Computed values

Compound, Symmetry, System, Method, Volume [Å³/atom], experimental value
Bi2Au3KRb2, R-3m, at a pressure of 1 GPa, PBEsol, 31, -
Ba2InO3Cl, P4/nmm, -, SCAN+rVV10, 19, -
NiZr3O, Cmcm, -1% biaxial strain parallel to (001), MACE-MPA-0 (machine-learned potential), 16, -
Ga2AlAsSb2, I-4m2, -3% uniaxial strain along [110], PBEsol, 21, -
SrAg2Au, R3m, -, AM05, 24, -
Al2Cu2Ru, Cm, -, PBEsol, 13, -
NbScP2, R-3m, -, TM, 17, -
Ta2ZrWGe2, I4mm, -, PET-MAD-S 1.6 (machine-learned potential), 17, -
AgAl4ScSe8, R3m, -, PBEsol, 22, -
MnRh2Al3, P4/mmm, -, PBEsol, 13, -
tetragonal BaO2, I4/mmm, "ε_[001] = +0.75%, uniaxial", PBEsol, 16, unstrained BaO2 (I4/mmm): volume = 16.52 Å³/atom (diffraction)
K2Li2TeSe, Pmc21, -, r2SCAN, 27, -